Simulation summary

With DFT-r2SCAN, we obtain for LaCuTe2 (Pnma) a volume per atom of 31.9 A^3/atom.
Calculations on trigonal LiPd2H (P-3m1, #164) with DFT-r2SCAN yield a volume per atom of 11.3 A^3/atom.
With DFT-r2SCAN, we obtain for triclinic Cu2Al2HTe4 (P1, #1) a volume per atom of 25.7 A^3/atom.
With DFT-PBE, we obtain for Pt3TlGa2 (P6/mmm) a volume per atom of 18.6 A^3/atom.
With DFT-r2SCAN, we obtain for monoclinic Ta2N3Cl (C2/m, #12) a volume per atom of 15.9 A^3/atom.
Calculations on hexagonal LaPd3Ga2 (P6/mmm, #191) with DFT-r2SCAN yield a volume per atom of 18.3 A^3/atom.
Calculations on AcS (P63/mmc) with r2SCAN+rVV10 yield a volume per atom of 28.8 A^3/atom.
Calculations on fluorite-type scandium dihydride (Fm-3m, #225) with r2SCAN+rVV10 yield a volume per atom of 8.9 A^3/atom. In experiments on ScH2 (Fm-3m), the volume is 9.12 Å³/atom (diffraction).
Calculations on monoclinic BaMg2Al2N4 (Cm, #8) with DFT-r2SCAN yield a volume per atom of 12.8 A^3/atom.
With DFT-r2SCAN, we obtain for Co2P-type MnFeP a volume per atom of 11.6 A^3/atom.
With DFT-PBE, we obtain for Y2OsBI (P-6m2) a volume per atom of 22.5 A^3/atom.
With r2SCAN+rVV10, we obtain for trigonal LaTiSbO6 (P312, #149) a volume per atom of 13.5 A^3/atom.
Calculations on orthorhombic BaYGa2 (Pmmn, #59) with DFT-PBE yield a volume per atom of 30.6 A^3/atom.
Calculations on tetragonal BaNi2Si2 (I4/mmm, #139) with DFT-PBE yield a volume per atom of 19.6 A^3/atom. Measurements on BaNi2Si2 (Cmcm) find a volume of 19.70 Å³/atom (diffraction).
Calculations on rhombohedral Ta2Sn2C (R-3m, #166) with DFT-PBE yield a volume per atom of 19.3 A^3/atom.
Calculations on rock-salt vanadium carbide (Fm-3m, #225) with DFT-r2SCAN yield a volume per atom of 8.9 A^3/atom. When it is measured, the volume is 9.14 Å³/atom (diffraction).
Calculations on Mg3NF3 (Pm-3m) with r2SCAN+rVV10 yield a volume per atom of 10.5 A^3/atom. Measurements on it find a volume of 10.71 Å³/atom (diffraction).
With DFT-HSE06, we obtain for monoclinic Cs2LaGaS4 (C2, #5) a volume per atom of 38.2 A^3/atom.
With DFT-r2SCAN, we obtain for hexagonal LaRh3Al2 (P6/mmm, #191) a volume per atom of 17.4 A^3/atom.
With DFT-r2SCAN, we obtain for orthorhombic NbCoP (Pnma, #62) a volume per atom of 12.7 A^3/atom.
Calculations on rhombohedral SbTe3 (R-3m, #166) with r2SCAN+rVV10 yield a volume per atom of 31.4 A^3/atom.
Calculations on tetragonal RhTaO4 (I4_1md, #109) with DFT-r2SCAN yield a volume per atom of 11.2 A^3/atom.
Calculations on orthorhombic sodium hydroxide (NaOH) (Pbcm, #57) with DFT-r2SCAN yield a volume per atom of 9.5 A^3/atom. Experiment gives NaOH (P21/m) a volume of 10.98 Å³/atom (diffraction).
With r2SCAN+rVV10, we obtain for tetragonal LaMgSnSb (P4/nmm, #129) a volume per atom of 27.7 A^3/atom.